First-principles data

With DFT (LDA), we obtain for La2InGaO6 (R-3) an ε(0) of 45.2.
With DFT (LDA), we obtain for D019 Fe$_{3}$Sn a DOS near E$_{F}$ (about ±0.2 eV) of 0.740 states/eV per atom, a spin polarization near the Fermi level of -9.09 % and a largest on-site spin moment of 2.232 μ_B. When it is measured, the ordered moment is 2.27 μB (D0_19, for Fe, 77 K).
With r2SCAN+SOC, we obtain for the Mg-Rh-Pd-Au compound Mg$_{4}$RhPd$_{2}$Au (#166) (-1% [0001] uniaxial strain) a V/N of 15.7 Å³ per atom.
With r2SCAN+D3(BJ), we obtain for CdCl$_{2}$ (cadmium chloride) (#156) a lowest ω$_{opt}$(Γ) (< 0 if imaginary) of 19.53 cm⁻¹.
With PBEsol+SOC, we obtain for AuMnSb (gold manganese antimonide) (#129) (remark: not the ground state) a DOS near E$_{F}$ (about ±0.2 eV) of 0.632 states/eV per atom, a largest on-site spin moment of 3.091 μ_B and a largest single-atom μ$_{orb}$ (magnitude) of 0.053 μ_B. Measurements on AuMnSb (F-43m) find an ordered moment of 4.2 μB (for Mn).
With DFT-PBEsol, we obtain for Li$_{6}$S$_{2}$Se (#139) (+0.75% biaxial strain parallel to (001)) a V/N of 16.0 Å³ per atom.
With WC, we obtain for N$_{2}$OTi$_{2}$ (#139) a computed band gap E$_{g}$ of 0.52 eV.
Calculations on MgO$_{6}$Sr$_{2}$Te (#12) with DFT-PBEsol yield a formation energy of -2.39 eV atom⁻¹.
With r2SCAN+D3(BJ), we obtain for Sb3GaSe4Te2 (Cm) an incompressibility of 28 GPa.
With DFT-HSE06, we obtain for the Zr-Ga-Al compound ZrGaAl (#51) a formation energy of -0.52 eV atom⁻¹.
With DFT-r2SCAN, we obtain for AlAs$_{2}$GaIn$_{2}$Sb$_{2}$ (#1) a V/N of 28.6 Å³ per atom.
With r2SCAN+rVV10, we obtain for SeSnSr$_{2}$Te$_{3}$ (#40) a formation energy of -1.31 eV atom⁻¹.